rubidium iodate [R3m] by DFT (r2SCAN) → theoretical density 4.62 g/cc, E_hull (compound itself excluded from the hull) -115 meV per atom, E_coh 3.11 eV atom⁻¹; vs experimental value: density = 4.471 g/cm³ (305 K)
Sr3ZrO5 [P4/mbm], (210) surface by r2SCAN+rVV10 → surface energy per unit area 1.13 J/m2
Sc₄TiN₅ [I4/mmm] by DFT (r2SCAN) → average volume per atom 10.9 A^3/atom
Ca₂YB₂N₄Cl [P-3m1] by an estimate of Ce³⁺'s light (PBEsol ΔSCF and a learned potential's force constants, scaled to measurement) → estimated Ce³⁺ 5d→4f emission energy 2.46 eV
GeSi2N4 [Fd-3m] by r2SCAN, harmonic → lowest Γ-point optical phonon frequency (r2SCAN, negative if imaginary) 269 cm^-1, highest optical phonon frequency at the Gamma point calculated with r2SCAN without LO/TO splitting 956 cm^-1, minimum r2SCAN phonon frequency at cell-doubling zone-boundary points (negative if imaginary) 190 cm^-1, phonon ω_min (r2SCAN, negative if imaginary, else 0) 0 cm^-1, max. phonon freq. (r2SCAN) 988 cm^-1, mode-averaged phonon frequency ω_avg from the r2SCAN meta-GGA 567 cm^-1
Be₃₁ZnC₁₆ [I-43m] by hybrid DFT (HSE06) → computed band-gap energy 1.94 eV
Sc2W5B7 [Cmcm], (130) surface by DFT (r2SCAN) → surface energy per unit area 2.84 J/m2
GdGa₁₅As₁₆ [I-43m] by DFT (r2SCAN) (remark: the magnetic order is undecided) → magnetic moment per atom 0.22 Bohr magnetons per atom